Computed values

At the PBE level, Ca<sub>4</sub>Al<sub>6</sub>WO<sub>16</sub> (I-43m) shows a calculated band gap of 3.99 eV.
At the GLLB-SC level, half-Heusler LiCdP (F-43m) (on the r2SCAN structure) shows a calculated band gap of 1.42 eV. Experiment gives it a band gap of 1.3 eV (half-Heusler).
At the r2SCAN+D3 level, monoclinic tungsten(VI) oxide (P2<sub>1</sub>/c) (remark: D3 may have made this false) shows a calculated band gap of 2.14 eV. Experiment gives it a band gap of 2.7 eV (indirect).
According to DD-r2SCANH with spin-orbit coupling, Ba<sub>2</sub>YInSe<sub>5</sub> (Cmc2<sub>1</sub>) (on the r2SCAN+rVV10 structure) has a calculated band gap of 2.37 eV. Measurements on it find a band gap of 2.31 eV (powder, diffuse reflectance).
At the r2SCAN+D3 level, Rb<sub>4</sub>Ge(P<sub>2</sub>S<sub>6</sub>)<sub>2</sub> (C2/c) shows a calculated band gap of 2.47 eV. When Rb4Ge(P2S6)2 (monoclinic) is measured, the band gap is 3.0 eV.
At the an optimally tuned hybrid with spin-orbit coupling level, rocksalt strontium oxide (on the r2SCAN structure) shows a calculated band gap of 5.73 eV. In experiments on it, the band gap is 6.0 eV (NaCl type, approximate).
At the PBEsol+DMFT at 600 K with a fixed double counting, paramagnetic level, K<sub>3</sub>Ta<sub>2</sub>AsSe<sub>11</sub> (Cc) (on the r2SCAN+rVV10 structure) shows a calculated band gap of 1.70 eV.
According to LC-ωPBE, rocksalt lead telluride (Fm-3m) (on the r2SCAN+rVV10 structure) has a calculated band gap of 4.80 eV. Experimentally, PbTe (Fm-3m) has a band gap of 0.31 eV (cubic, 298 K).